Calculated properties

## LiFe(PO₄)(OH) (P-1)
r²SCAN+U results
volume: 9.7 Å³ per atom
expt.: volume = 9.72 Å³/atom (diffraction)

## VPS₄ (C2/m)
r²SCAN+rVV10 results
volume: 20.6 Å³ per atom

## nickel iron selenide (NiFe₂Se₄) (C2/m)
DFT (r2SCAN) results
volume: 18.3 Å³ per atom

## ruthenium iridium oxide (RuIr₃O₈) (Immm)
DFT (r2SCAN) results
volume: 10.6 Å³ per atom